When Y6SbO12 (space group No. 148) is calculated with r2SCAN meta-GGA (remark: without LO-TO splitting), the highest-frequency Γ mode without LO–TO splitting is 684 cm^-1.
We ran HSE06 hybrid DFT on Au2LaSrP2 (space group No. 164) (uniaxially strained by -2.4% along [11-20]) and found that its volume per atom is 22.5 Å³ per atom.
When MgAgYLa (space group No. 99) is calculated with PET-MAD-S 1.6 (machine-learned potential) (remark: doubtful: it relaxed to a cell whose proportions differ from the given one's by over 8%), the volume per atom is 27.5 Å³ per atom.
We ran GGA-PBEsol on rhombohedral AlLaO3 (uniaxially strained by +2.4% along [1-100]) and found that its lowest optical phonon frequency at Γ (imaginary shown as negative) is 40.68 cm^-1, its average κL at room temperature is 8.111 W m⁻¹ K⁻¹, its phonon thermal conductivity κph in the plane normal to c at room temperature is 7.644 W m⁻¹ K⁻¹, its c-axis κ_lat at room temperature is 9.045 W m⁻¹ K⁻¹ and its Tr(κL)/3 at room temperature with zero isotopic mass variance is 8.116 W m⁻¹ K⁻¹. When unstrained AlLaO3 (R-3c) is measured, the thermal conductivity is 9 W/(m K) (295 K) and the thermal conductivity is 11.5 W/(m K) (295 K, dc heated bar).
We ran MACE-MPA-0 (machine-learned potential) on CuGeNO (space group No. 26) and found that its volume per atom is 13.9 Å³ per atom.
When ZnIrBa2N (space group No. 123) is calculated with GGA-PBEsol, the density of states within about 0.2 eV of the Fermi energy is 0.458 states/eV per atom, the VRH shear modulus G is 31.00 GPa, the isotropic Young's modulus in the Voigt–Reuss–Hill (VRH) scheme is 80.46 GPa, the C11 is 100.9 GPa, the C12 is 18.40 GPa and the C13 is 31.11 GPa.
We ran PET-OMat-S (machine-learned potential) on zinc-blende AlAs (space group F-43m) and found that its average κL at room temperature is 72.51 W m⁻¹ K⁻¹ and its Tr(κL)/3 at room temperature with zero isotopic mass variance is 72.51 W m⁻¹ K⁻¹. Measurements on it find a thermal conductivity of 84 W/(m K) (bulk, approximate value).
We ran GGA-PBEsol on BiMg2K3O6 (space group No. 12) (remark: without LO-TO splitting) and found that its highest-frequency Γ mode without LO–TO splitting is 529 cm^-1.
We ran PET-OMat-S (machine-learned potential) on Ti3TaIn2 (space group P4/mmm) (at 10 GPa) (remark: without LO-TO splitting) and found that its highest-frequency Γ mode without LO–TO splitting is 266 cm^-1.
We ran MACE-MPA-0 (machine-learned potential) on Fe2YGeSi (space group No. 107) (-0.75% isotropic strain within the (001) plane) and found that its volume per atom is 15.3 Å³ per atom.
We ran HSE06 hybrid DFT on MgAg2SiS4 (space group I-42m) and found that its calculated VBM–CBM gap is 2.67 eV.
When Y2Ba3S6 (space group No. 139) is calculated with DD-r2SCANH, the calculated VBM–CBM gap is 3.21 eV.
When Na2RbCs3P2 (space group No. 156) is calculated with SG4, the enthalpy of formation is -0.18 eV/atom.
When PdIn7Au4 (space group No. 215) is calculated with r2SCAN+SOC, the enthalpy of formation is -0.28 eV/atom.
When PbNa2GeSe4 (space group No. 8) is calculated with rev-vdW-DF2 (remark: doubtful: it includes the strain energy of another functional's geometry), the enthalpy of formation is -0.69 eV/atom.
When In5CuY (space group No. 123) is calculated with SevenNet-l3i5 (machine-learned potential), the C44 is 6.23 GPa, the νH is 0.426, the longitudinal acoustic velocity (polycrystalline average) is 2.929 km s⁻¹, the transverse wave speed cT in a polycrystalline solid is 1.053 km s⁻¹ and the Debye temperature derived from elastic moduli is 123.6 K.
When VRu2Zn (space group P4/mmm) (at 12 GPa) is calculated with GGA-PBEsol (remark: without LO-TO splitting), the highest-frequency Γ mode without LO–TO splitting is 277 cm^-1.
When SnGe2Te3 (space group No. 8) is calculated with PET-OMat-S (machine-learned potential), the volume per atom is 30.3 Å³ per atom.
We ran SevenNet-0 (machine-learned potential) on Cd5SeTe4 (space group R-3m) (remark: without LO-TO splitting) and found that its highest-frequency Γ mode without LO–TO splitting is 131 cm^-1.
We ran GGA-PBEsol on ordered SrS0.75Se0.25 (space group No. 123) (pressure: 0.5 GPa) and found that its total (electronic + ionic) dielectric constant is 11.5.
When Al2InN3 (space group No. 156) is calculated with HSE06 hybrid DFT, the calculated Eg^dir is 2.220 eV.
When V2Sr3O8 (space group No. 166) (-2.4% isotropic strain within the (0001) plane) is calculated with PET-OMAD-S+D3(BJ) (machine-learned potential), the energy difference ΔE with respect to the unstrained lattice is 7.338 meV/atom and the average of the two in-plane principal stresses (tension taken as positive) is -3.808 GPa.
When Na2PbSb2 (space group Ibam) is calculated with PET-OMat-S (machine-learned potential) (remark: without LO-TO splitting), the highest-frequency Γ mode without LO–TO splitting is 178 cm^-1.
We ran GAM on Hg2MgTe3 (space group No. 156) and found that its calculated VBM–CBM gap is 0.00 eV.